DFT results

At the PBE level, β-Ga2O3 shows an average volume per atom of 11.0 Å³ per atom. When it is measured, the volume is 10.44 Å³/atom (273 K, diffraction). At the PET-OMat-S+D3(BJ) (machine-learned potential) level, ZnTiO3 (zinc titanium oxide) (Pna2_1, #33) (remark: without LO-TO splitting) shows a highest optical phonon frequency at Γ of 758 1/cm. At the PBE+D3 level, antiperovskite Ca3PbO (Pm-3m, #221) (remark: without LO-TO splitting) shows a highest optical phonon frequency at Γ of 300 1/cm. At the rev-vdW-DF2 level, BiIn3Se2Te4 (R3m, #160) shows an average volume per atom of 29.9 Å³ per atom. According to MS2, Lu2CrN2O2 (P-6m2, #187) (at 3 gigapascals) has an electronic DOS in a window of about ±0.2 eV centered on the Fermi energy of 0.125 states/eV per atom, a spin polarization around the Fermi energy of 23.82 % and a largest atomic spin magnetic moment of 1.860 μ_B. According to PET-OMAD-S (machine-learned potential), Re3Sb2S3 (P-62m, #189) has a Hill-averaged shear modulus G_H of 66.36 GPa, an E_VRH of 174.2 GPa, a stiffness matrix element C11 of 315.6 GPa, a stiffness matrix element C12 of 180.0 GPa, a stiffness matrix element C13 of 105.5 GPa and a stiffness matrix element C33 of 145.7 GPa. According to PBE+D3(BJ), ZrSnP2I2 (Pm, #6) has a density ρ of 5.286 g/cm³, a mean distance to the closest neighbouring atom of 2.699 Å, a cell parameter a of 6.041 Å, a b lattice parameter of 3.888 Å, a lattice constant c of 7.032 Å and a β (conventional cell) of 90.91 degrees. According to PBE+U, Li2MnF4 (lithium manganese fluoride) (P4_322, #95) has a cell parameter a of 6.110 Å and a lattice constant c of 8.553 Å. At the LDA level, HfRu2IrO8 (hafnium ruthenium iridium oxide) (Pmmm, #47) shows an electronic DOS in a window of about ±0.4 eV centered on the Fermi energy of 0.562 states/eV per atom. According to GFN1-xTB (tight binding), α-Si3N4 (P31c) (-2.25% biaxial strain in the (0001) plane, other dimensions held) has a strain energy E_s of 16.22 meV/atom and a mean biaxial stress (tension positive) of -10.50 GPa. According to CHGNet 0.3.0+D3(BJ) (machine-learned potential), Mg2ZnO3 (Immm) (+3% biaxial strain in the (001) plane) has a strain energy E_s of 14.80 meV/atom and a mean biaxial stress (tension positive) of 7.957 GPa. According to PBE, CrCuPb2Bi intermetallic (P4_2/mnm, #136) has an average volume per atom of 25.1 Å³ per atom.